Calculated properties

Ca3AsCl3 (space group Pm-3m) by PBEsol => formation energy per atom -2.0 eV/atom
PtRuO4 (space group Cmmm) by PBEsol => formation energy per atom -0.9 eV/atom
AlGa2AuP4 (space group Pm) by PET-OMat-S (machine-learned potential) => formation energy per atom -0.3 eV/atom
InAlSb2 (space group Pmc21) by PET-OMat-S (machine-learned potential) => formation energy per atom -0.1 eV/atom
Ni2Ti2GeSi (space group Pmn21) by PBE (remark: doubtful: it includes the strain energy of another functional's geometry) => formation energy per atom -0.7 eV/atom
grattarolaite (Fe3PO7) by PBEsol (remark: not the ground state) => formation energy per atom -1.5 eV/atom
TaZrCSi (space group R3m) by PBEsol => formation energy per atom -0.6 eV/atom
V4CuCaO12 (space group P-1) by PBE => formation energy per atom -2.3 eV/atom
Bi2In2ScAs (space group P-6m2) by r2SCAN+D3(BJ) => formation energy per atom -0.3 eV/atom
CsCl-type ZnLa (space group Pm-3m) by r2SCAN => formation energy per atom -0.3 eV/atom; vs experimental value: formation enthalpy -59.99 kJ/mol, or -0.3109 eV/atom (powder, 298 K, solution calorimetry in liquid tin)
Pb2ZrTiO6 (lead zirconate titanate 50/50) (space group Fm-3m) by PBE => formation energy per atom -2.4 eV/atom
AlBaPO3F2 (space group P-62c) by SevenNet-l3i5 (machine-learned potential) (remark: doubtful: it relaxed to a cell whose proportions differ from the given one's by over 8%) => formation energy per atom -2.5 eV/atom
Al2CuNi (space group P4mm) by revTPSS (remark: doubtful: it includes the strain energy of another functional's geometry) => formation energy per atom -0.3 eV/atom
Mn2Sr2O5 (space group Pbam) by LDA (remark: not the ground state; doubtful: it includes the strain energy of another functional's geometry) => formation energy per atom -2.7 eV/atom
rocksalt columbium carbide by PBE (remark: doubtful: it includes the strain energy of another functional's geometry) => formation energy per atom -0.6 eV/atom; vs experimental value: formation enthalpy -140.6 kJ/mol (fcc, 298 K)
W3Hf4 (space group Imm2) by LDA => formation energy per atom 0.3 eV/atom
MgZnP2C2 (space group Pmm2) by LDA => formation energy per atom 0.3 eV/atom
TiAl2Ba3O8 (space group Cm) by WC (remark: doubtful: it includes the strain energy of another functional's geometry) => formation energy per atom -3.0 eV/atom
Ba2Tb2Cr4O11 (space group Cmmm) by PBE+U => formation energy per atom -2.9 eV/atom
BiMg3 (space group Pm-3m) by rSCAN => formation energy per atom -0.1 eV/atom
Zr2YNaO6 (space group Amm2) by MACE-MPA-0 (machine-learned potential) => formation energy per atom -3.2 eV/atom
AlInP2 (space group P3m1) by rSCAN => formation energy per atom -0.5 eV/atom
La2CuGa (space group P4/mmm) by PBE => formation energy per atom -0.4 eV/atom
AlCoWTi (space group Pmmm) by PBEsol (remark: doubtful: it includes the strain energy of another functional's geometry) => formation energy per atom -0.1 eV/atom
GaInSSe (space group P-6m2) by PBE+D3(BJ) => formation energy per atom -0.6 eV/atom
Pb2OsLiO6 (space group Fm-3m) by PBE => formation energy per atom -1.2 eV/atom
NbTaP2 (space group Imm2), Imm2 configuration, 17% heteroatomic pairs by PET-OMAD-S (machine-learned potential) => formation energy per atom -1.1 eV/atom
Co3Ag3Al2 (space group Fmmm) by MACE-MPA-0 (machine-learned potential) => formation energy per atom 0.1 eV/atom
AlScIn4As5N (space group P3m1) by r2SCAN => formation energy per atom -0.4 eV/atom
Cu3GeO4 (space group Cm) by rev-vdW-DF2 => formation energy per atom -0.7 eV/atom
HfSmSi (space group I4/mmm) by r2SCAN (remark: doubtful: it includes the strain energy of another functional's geometry) => formation energy per atom -0.5 eV/atom
Ni2MgP (space group Pnma) by AM05 (remark: doubtful: it includes the strain energy of another functional's geometry) => formation energy per atom -0.6 eV/atom